According to PBEsol+DMFT, Sr₂NiCuAs₂ [P6̄m2, no. 187] has a maximum dynamically screened moment of a d shell in the paramagnetic state of 0.209 μB, a maximum instantaneous local moment of a d shell of 0.952 μB and a QP mass enhancement of 1.546.
According to GGA-PBEsol, KRb₂InCl₆ [R3̄, no. 148] has an electron band mass of 0.63 mₑ.
According to r²SCAN, potassium lanthanum sulfide (KLaS₂) [R3̄m, no. 166] (under uniaxial strain of -3% in the [11̄00] direction) (remark: without LO-TO splitting) has a top zone-centre optical mode of 249 cm⁻¹.
At the GGA-PBEsol level, Ba₂MgS₃ [Immm, no. 71] shows a cell volume per atom of 27 Å³/atom.
According to HSE, RuW3CN3 [Amm2] has a calculated VBM–CBM gap of 0.0 eV.
According to DFT-LDA, WMoRh2 [P4/mmm] has a formation energy of -0.2 eV atom⁻¹.
At the r²SCAN level, WRuIr₂ [Amm2, no. 38] shows a formation energy of -0.3 eV atom⁻¹.
At the r²SCAN level, YTl₂BiSe₄ [P2/m, no. 10] shows a harmonic average of the effective mass of holes over crystal directions of 0.358 mₑ and a highest Gamma-point phonon wavenumber of the calculated cell of 179.1 cm⁻¹.
At the AM05 level, LiNi₇ [Fm3̄m, no. 225] shows a net magnetic moment μ of 0.5 μB/atom.
According to r²SCAN, V₆Al₂C [Immm, no. 71] has a Debye temperature derived from elastic moduli of 568.4 K.
According to rVV10, monoclinic nitrogen dioxide (external pressure of 2 GPa) has a lowest ω_opt(Γ) (< 0 if imaginary) of 56.33 cm⁻¹.
At the r²SCAN level, LaPt₄Ag [P6̄m2, no. 187] shows a mass per unit volume of 14.95 g/cm³, a nearest-neighbor distance averaged over all atoms of 2.783 Å, an a of 5.418 Å, a lattice parameter c of 4.489 Å and an Ag-site bond length averaged over the 6 nearest neighbours of 2.739 Å.
According to TASK, CdIn₂SiN₄ [I4̄2m, no. 121] has an electron band mass of 0.17 mₑ.
At the rev-vdW-DF2 level, Mg₂ScPd₂ [C2/m, no. 12] shows a N(E) within ~0.2 eV of E_F of 0.537 states/eV per atom.
According to r²SCAN, Pd6Pt2Ag [Immm] has a cell volume per atom of 15 Å³/atom.
In experiments on unstrained GeO2 (P42/mnm), the electronic permittivity is 4.1 (in the basal plane). In experiments on unstrained GeO2 (hexagonal, P3121), the size of the birefringence is 0.04. In experiments on unstrained GeO2 (quartz, P3121), the refractive index is 1.735. At the GGA-PBEsol level, α-quartz germanium dioxide ((0001) biaxial strain, ε = -3%) shows a lowest ω_opt(Γ) (< 0 if imaginary) of 126.5 cm⁻¹, an ε_∞ (isotropic average) of 3.307, a n_∞ (orientational average) of 1.819 and a birefringence (n_e − n_o) of 0.051.
At the r2SCAN+rVV10 level, MoO2I2 [C2/c] (at 2 GPa) shows a lowest ω_opt(Γ) (< 0 if imaginary) of 43.54 cm⁻¹.
At the WC level, Ru₃PtNi₂ [P3m1, no. 156] shows a net magnetic moment μ of 0.2 μB/atom.
At the DD-r2SCANH level, NiO2F2 [P-1] (on the lattice of PdO2F2) shows a calculated VBM–CBM gap of 2.2 eV.
According to rVV10, SiSe₂F₅ [C2/m, no. 12] (under +1.5% shear between [100] and [010]) has a lowest ω_opt(Γ) (< 0 if imaginary) of 50.09 cm⁻¹.
At the r2SCAN+D3(BJ) level, copper(III) fluoride (CuF₃) [C2/m, no. 12] (-2.4% biaxial strain parallel to (001), zero out-of-plane strain) shows a nearest-neighbor distance averaged over all atoms of 1.883 Å, a smallest first-neighbour distance of copper of 1.883 Å and a largest Cu–ligand distance in the first coordination shell of 1.884 Å.
According to PET-MAD-S 1.6 (machine-learned potential), Sc₃As₂S [Immm, no. 71] (external pressure of 20 GPa) has a cell volume per atom of 17 Å³/atom.
At the r²SCAN level, Cs₄AuCuAs₂ [C2/m, no. 12] (external pressure of 6 GPa) shows a cell volume per atom of 29 Å³/atom.
According to AM05, Zr₃Ti₆CN₂ [C2/m, no. 12] has a N(E) within ~0.4 eV of E_F of 0.719 states/eV per atom.
According to HSE, GST124 (GeSb₂Te₄) [R3m, no. 160] ((0001) biaxial strain, ε = -1%) has a calculated VBM–CBM gap of 0.4 eV.
According to GGA-PBEsol, Ti₂AuC [P6₃/mmc, no. 194] has a B_0 of 176 GPa.
At the r²SCAN level, Mg5S3Te2 [I-4m2] (remark: without LO-TO splitting) shows a top zone-centre optical mode of 357 cm⁻¹.
At the r²SCAN level, In₂AlNAs₂ [P3m1, no. 156] shows a N(E) within ~0.2 eV of E_F of 0.083 states/eV per atom.
According to HSE06+D3(BJ), Sn₃SeS₅ [P3m1, no. 156] ((0001) biaxial strain, ε = +0.75%) (remark: without LO-TO splitting) has a top zone-centre optical mode of 366 cm⁻¹.
At the HSE level, Ti₄AuC₂S [P6̄m2, no. 187] shows a calculated VBM–CBM gap of 0.0 eV.
According to GGA-PBEsol, IrGe [P4/nmm] (on the lattice of NiGe) has a ρλ perpendicular to the c-axis of 6.290 10⁻¹⁶ Ω m² and a c-axis resistivity–mean free path product of 10.11 10⁻¹⁶ Ω m².
According to r²SCAN, Sr₂Mg₂Pt₂Si₃Ge [C2, no. 5] has a formation energy of -0.7 eV atom⁻¹.